First-principles data

SevenNet-0 (machine-learned potential) run on titanium aluminide (#166) finished: formation energy = -0.23 eV per atom [lab value: TiAl (P4/mmm): formation enthalpy -73 kJ/mol]